r2SCAN meta-GGA gives Na3WN3 in Cc (+1% biaxial strain in the (010) plane) a conduction-band effective mass of 0.76 m_e.
DFT-LDA predicts that hexagonal Be$_2$YN$_2$Cl in P$\bar{6}$m2 has a conduction-band effective mass of 1.04 m_e.
WC predicts that Ba3NiTa2O9 in P-3m1 (remark: doubtful) has a conduction-band effective mass of 1.27 m_e.
GGA-PBEsol gives PbTi3O8 in Cmmm a conduction-band effective mass of 0.45 m_e.
GGA-PBEsol gives wurtzite boron nitride (+3% [0001] uniaxial strain, lateral dimensions fixed) a conduction-band effective mass of 0.41 m_e.
GGA-PBE gives tetragonal ordered MgS$_{0.5}$Te$_{0.5}$ in P4/mmm (pressure: 4 GPa) a conduction-band effective mass of 0.26 m_e.
GGA-PBE predicts that rhombohedral ordered Ga$_{0.75}$Al$_{0.25}$N in R$\bar{3}$m (under biaxial strain of +1.5% in the (0001) plane) has a conduction-band effective mass of 0.25 m_e.
GGA-PBE gives orthorhombic HfSnZr$_2$O$_6$Se$_2$ in Fmm2 a conduction-band effective mass of 0.39 m_e.
GGA-PBE predicts that NaLiI6O16 in P-4 (at 10 GPa) has a conduction-band effective mass of 0.56 m_e.
GGA-PBEsol predicts that Sc2InGaS6 in R3 has a conduction-band effective mass of 0.54 m_e.
GGA-PBEsol predicts that Li3Sb in Fm-3m (+1.2% biaxial strain in the (111) plane) has a conduction-band effective mass of 0.36 m_e.
GGA-PBE gives tetragonal Sr$_2$CaTi$_2$O$_7$ in I4mm (uniaxially strained by +0.75% along [001]) a conduction-band effective mass of 0.61 m_e.
WC gives rock-salt potassium bromide in Fm$\bar{3}$m a conduction-band effective mass of 0.38 m_e. Measurements on KBr (Fm-3m) find an electron mass of 0.7 m_e (polaron mass, low temperature, cyclotron resonance).
GLLB-SC gives a 2D sheet of ordered MgI$_{0.5}$Br$_{1.5}$ a conduction-band effective mass of 0.35 m_e.
GGA-PBEsol predicts that HfGeO4 in P-4m2 has a conduction-band effective mass of 0.24 m_e.
GGA-PBEsol gives NaCl-type potassium hydride a conduction-band effective mass of 0.50 m_e.
r2SCAN meta-GGA gives orthorhombic Pb$_2$BiTaO$_6$ in Amm2 a conduction-band effective mass of 0.56 m_e.
PBE+D3(BJ) predicts that monoclinic HfPtS$_4$ in P2/m (-4.5% [001] uniaxial strain, lateral dimensions fixed) (remark: doubtful) has a conduction-band effective mass of 0.41 m_e.
r2SCAN meta-GGA predicts that monoclinic La$_2$Sc$_2$N$_3$F$_3$ in Pm has a conduction-band effective mass of 0.95 m_e.
r2SCAN meta-GGA predicts that orthorhombic HfSn$_3$O$_8$ in Pmmm (pressure: 3 GPa) has a conduction-band effective mass of 0.23 m_e.
DFT-LDA predicts that K2Sn2Se5 in C2/c has a conduction-band effective mass of 0.45 m_e.
GGA-PBEsol predicts that rhombohedral barium titanate in R3m (+3% (0001) biaxial strain, out-of-plane dimension fixed) has a conduction-band effective mass of 2.13 m_e. In the lab, unstrained BaTiO3 (phase not stated) shows an electron mass of 10 m_e (smallest effective mass, slightly oxygen-deficient).
GGA-PBEsol predicts that trigonal ordered Mg$_{0.25}$Zn$_{0.75}$O in P3m1 (under biaxial strain of -0.8% in the (0001) plane) has a conduction-band effective mass of 0.20 m_e.
PW91 gives PbSO4 in Pmn21 a conduction-band effective mass of 0.80 m_e.
GGA-PBE predicts that Zn3InGaO6 in R3m (+3% uniaxial strain along [0001]) has a conduction-band effective mass of 0.16 m_e. In experiments on unstrained Zn3InGaO6 (R-3m), the electron mass is 0.2 m_e (Seebeck coefficient against carrier density).
r2SCAN+rVV10 gives GeBiSb3Te7 in P3m1 a conduction-band effective mass of 0.20 m_e.
GGA-PBE gives wurtzite cadmium sulfide in P6$_3$mc a conduction-band effective mass of 0.12 m_e. When it is measured, the electron mass is 0.21 m_e (hexagonal).
GGA-PBEsol predicts that tetragonal CdAlGaS$_4$ in I$\bar{4}$ (under biaxial strain of -2% in the (110) plane) has a conduction-band effective mass of 0.24 m_e.
GGA-PBE gives hexagonal Sc$_3$V$_3$N$_8$ in P$\bar{6}$ a conduction-band effective mass of 2.02 m_e.
TPSS gives rhombohedral yttrium orthoaluminate in R3m (lattice parameters set to ScAlO$_3$ values) a conduction-band effective mass of 0.67 m_e.
DFT-LDA gives trigonal lithium hexafluorozirconate (+1% (0001) biaxial strain, out-of-plane dimension fixed) (remark: doubtful) a conduction-band effective mass of 4.34 m_e.
TPSS predicts that orthorhombic BaSrTiPbO$_6$ in Pmm2 (+2.4% (001) biaxial strain, out-of-plane dimension fixed) has a conduction-band effective mass of 0.51 m_e.